Calculated properties

crystal & space group & case & functional & remark & result & lab value \\
\hline
MoWSe$_6$ & P4cc & - & PBE & doubtful: it includes the strain energy of another functional's geometry & energy of mixing from WSe3 and MoSe3 in the P4/ncc structure -0.692 meV/atom & - \\
Hf$_2$SSe$_3$ & P3m1 & neutral S interstitial ($\mathrm{S_{i}}$), 24-atom simulation cell, -2% equibiaxial strain parallel to (0001) & PBE+D3(BJ) & - & largest shift of a host atom 1.036 Å & - \\
TaNi3 & Pmmn & - & PBEsol & - & volume 11.9 Å³/atom & volume 12.34 Å³/atom (diffraction) \\
Ta$_2$NbGe$_6$ & C222 & Al replacing Ge (AlGe) (next to 5 Ge, 3 Nb and 2 Ta), on 1 of 24 sublattice sites & PBE & - & lattice constant a 4.992 Å; lattice constant b 8.659 Å; lattice constant c 6.822 Å; mean distance from the doped site to its 10 nearest neighbours 2.802 Å; change in volume per atom -0.083 % & - \\
Cs$_2$PtC$_2$ & P$\bar{3}$m1 & Ir replacing Pt (IrPt), on 1 of 6 sublattice sites & r²SCAN & doubtful & net spin moment of the cell 0.999 μB; largest spin moment on one atom 0.570 μB & - \\
TiAl2 & - & (010) film, about 12 Å thick & LDA & - & density of states within about 0.2 eV of the Fermi level 0.495 states/eV per atom & - \\
Hf2S3Te & P3m1 & - & LDA & doubtful & density of states within about 0.4 eV of the Fermi level 0.188 states/eV per atom & - \\
Si$_7$Ge & P$\bar{4}$3m & Sn replacing Ge (SnGe), on 1 of 4 sublattice sites & GFN1-xTB (tight binding) & - & calculated gap between filled and empty levels 0.157 eV & - \\
γ-ZrH & P42/mmc & (101) surface, 5.4 Å film & PBE & - & density of states within about 0.2 eV of the Fermi level 1.058 states/eV per atom & - \\
HfSe$_2$ & - & 2D slab, -0.8% in-plane biaxial strain & PBEsol & - & ionization energy 5.36 eV & - \\
AlTaO$_4$ & Cmc2$_1$ & - & SevenNet-l3i5 (machine-learned potential) & - & volume 12.2 Å³/atom & AlTaO4 (C2/m): volume 11.73 Å³/atom (diffraction) \\
HfC & P6$_3$/mmc & (0001)-oriented surface, 4.6 Å thin film & PBE & - & ionization energy 3.79 eV & - \\
RuRhAl$_2$ & - & (110)-oriented slab, with a thickness of about 10 Å & PBEsol & - & work function 4.82 eV & - \\
orthorhombic As & - & 2D slab, 1 layer thick & optB88-vdW & - & calculated band gap 0.78 eV & bulk As (orthorhombic, Cmce): band gap 0.3 eV (approximate, electrical gap, conductivity vs temperature) \\
InAlPAs & R3m & (11$\bar{2}$0)-oriented surface, 8.2 Å thin film & HSE06 & - & calculated smallest direct gap 2.176 eV & - \\
InAl$_2$GaO$_6$ & R3 & neutral Ga vacancy (VGa), 40-atom supercell, elemental reference states & PBE & - & defect formation energy 8.65 eV & - \\
HfSeTe & - & Sb replacing Se (SbSe) in a sheet, 25% Sb-doped & WC & - & density of states within about 0.4 eV of the Fermi level 0.275 states/eV per atom & - \\
ScGaAl$_2$O$_6$ & R3 & - & SevenNet-l3i5 (machine-learned potential) & - & bulk modulus 199 GPa & - \\
AgCuAs2S2 & Pmn21 & (100) surface, 3.8 Å film & PET-OMat-S (machine-learned potential) & - & surface energy 0.25 J/m2 & - \\
RuCoSi$_2$ & P2$_1$ & (001)-oriented surface, 9.1 Å thin film & PBEsol & - & work function 4.57 eV & - \\
Mg$_3$CdTe$_4$ & P$\bar{4}$3m & - & HSE06@PBE & - & calculated widest gap near the Fermi level 2.539 eV; calculated gap between filled and empty levels 2.539 eV & Mg3CdTe4 (alloy, F-43m): band gap 2.8 eV (film) \\
ZnHgSTe & R3m & As replacing Te (AsTe), 14.3% As-doped & rev-vdW-DF2 & - & calculated gap between filled and empty levels 0.000 eV & - \\
rhombohedral GeTe & - & - & PBEsol & - & volume 26.0 Å³/atom & GeTe (Fm-3m): volume 27.16 Å³/atom (diffraction) \\
NbVO$_5$ & Cm & - & HSE06 & - & calculated smallest direct gap 3.459 eV & - \\
TiSiC$_2$ & P3m1 & neutral Si vacancy (VSi) (site 2 of 2), (0001) biaxial strain ε = -1.5% (indexed on the ordered crystal's axes), 32 atoms per cell, elemental reference states & PBEsol & doubtful: the cell, or its vacuum, may be too small for this result & defect formation energy 6.20 eV & - \\
Pb$_2$TeS & P4/mmm & (110)-oriented surface, 12.6 Å thin film & LDA & doubtful: it includes the strain energy of another functional's geometry & surface energy 0.20 J/m2 & - \\
Pb2ZrTiO6 & Pmm2 & - & PBE & - & static permittivity 144.9 & PbZr0.5Ti0.5O3 (alloy): static permittivity 625 (bulk ceramic) \\
MnBi2Te4 & R-3m & sheet, 1 layer & LDA (VWN) & - & largest spin moment on one atom 4.237 μB & - \\
monoclinic HfO2 & P21/c & (010) surface, 10.4 Å film & PBE0@PBE & - & calculated smallest direct gap 4.043 eV & bulk HfO2 (monoclinic, P21/c): smallest direct gap 5.61 eV (powder, 300 K, diffuse reflectance) \\
Hg$_4$SeS$_3$ & Pmm2 & - & Stillinger-Weber (force field) & - & shear modulus (Hill average) 22.70 GPa; Young's modulus (Hill average) 60.88 GPa; highest zone-centre vibration of the computed cell 345.4 cm⁻¹; Poisson's ratio (Hill average) 0.341; longitudinal speed of sound in a polycrystal 3.461 km/s; transverse speed of sound in a polycrystal 1.700 km/s & - \\
InGa$_5$N$_6$ & P3m1 & neutral Ga vacancy (VGa) (site 5 of 5), supercell of 36 atoms & PBEsol & - & calculated widest gap near the Fermi level 0.269 eV; calculated gap between filled and empty levels 0.000 eV & - \\
1T-HfS2 & P-3m1 & sheet, 1 layer & rev-vdW-DF2 & - & calculated band gap 1.31 eV & bulk HfS2 (P-3m1): band gap 1.9 eV \\